Calculated properties

- strontium pyroniobate in C2/m, no. 12: r2SCAN meta-GGA ρ 3.991 g/cc, mean NN distance 1.964 angstrom, a-axis length 6.993 angstrom, cell length b 10.27 angstrom, unit cell dimension c 5.605 angstrom, conventional unit cell angle β 102.2 degrees; vs observed: Sr2Nb2O7 (Cmc21): density 5.206 g/cm³ (from XRD lattice parameters)
- Pu2C3-type yttrium sesquicarbide, -3% uniaxial strain along [110]: r2SCAN meta-GGA ρ 5.114 g/cc, mean NN distance 1.784 angstrom, longest Y bond length in the first coordination shell 3.117 angstrom, average strain perpendicular to the loading direction 1.121 %; vs observed: Y2C3 (Pu2C3 type, I-43d): density 5.09 g/cm³ (X-ray density; prepared at 70 kbar, 1300 C, X-ray diffraction)
- Al₂CoCu in P4/mmm, no. 123: DFT (PBEsol) ρ 6.095 g/cc, mean NN distance 2.499 angstrom, a-axis length 4.085 angstrom, unit cell dimension c 2.881 angstrom, average of the 8 shortest interatomic distances from the Cu site 2.499 angstrom
- In₅GaAs₃Sb₃ in Pmm2, no. 25: DFT (PBEsol) ρ 5.625 g/cc, mean NN distance 2.642 angstrom, a-axis length 4.408 angstrom, cell length b 13.26 angstrom, unit cell dimension c 6.231 angstrom, average of the 4 shortest interatomic distances from the As site 2.655 angstrom
- CsCl-type neptunium arsenide in Pm3̄m, no. 221: DFT (PBEsol) ρ 12.81 g/cc, mean NN distance 2.973 angstrom, a-axis length 3.433 angstrom, average of the 10 shortest interatomic distances from the As site 3.065 angstrom
- ScBi₂S₄I in C2/m, no. 12: DFT (PBEsol) ρ 5.899 g/cc, mean NN distance 2.697 angstrom, a-axis length 12.47 angstrom, cell length b 3.845 angstrom, unit cell dimension c 9.348 angstrom, conventional unit cell angle β 115.6 degrees
- Cu₈Ru in I4/mmm, no. 139: r2SCAN meta-GGA ρ 9.530 g/cc, mean NN distance 2.522 angstrom, a-axis length 7.653 angstrom, unit cell dimension c 3.626 angstrom, average of the 12 shortest interatomic distances from the Cu site 2.553 angstrom
- AgRbC₂ in P4₂/mmc, no. 131: DFT (PBEsol) ρ 3.443 g/cc, mean NN distance 1.945 angstrom, a-axis length 5.218 angstrom, unit cell dimension c 7.701 angstrom, average of the 8 shortest interatomic distances from the Rb site 3.302 angstrom
- Tl₅Ir₂Ba in Immm, no. 71: r2SCAN meta-GGA ρ 12.22 g/cc, mean NN distance 2.807 angstrom, a-axis length 4.520 angstrom, cell length b 7.922 angstrom, unit cell dimension c 11.72 angstrom, first-shell ⟨d⟩ at the Tl site 2.821 angstrom
- ordered Mg₀.₄Cd₀.₆Se₀.₂Te₀.₈ in I4mm, no. 107: r2SCAN meta-GGA ρ 6.106 g/cc, mean NN distance 2.893 angstrom, a-axis length 4.214 angstrom, unit cell dimension c 29.87 angstrom, average of the 6 shortest interatomic distances from the Mg site 2.983 angstrom
- TiRuCo2Si5 in P3m1: r2SCAN meta-GGA ρ 5.434 g/cc, mean NN distance 2.310 angstrom, a-axis length 3.901 angstrom, unit cell dimension c 9.442 angstrom, average of the 8 shortest interatomic distances from the Co site 2.353 angstrom
- YCo in Cmcm: DFT (PBEsol) ρ 6.381 g/cc, mean NN distance 2.540 angstrom, a-axis length 3.987 angstrom, cell length b 10.11 angstrom, unit cell dimension c 3.817 angstrom, average of the 9 shortest interatomic distances from the Co site 2.752 angstrom; vs observed: a = 4.106, b = 10.358, c = 3.906 Å (single-crystal and powder diffraction, on the paper's own axes)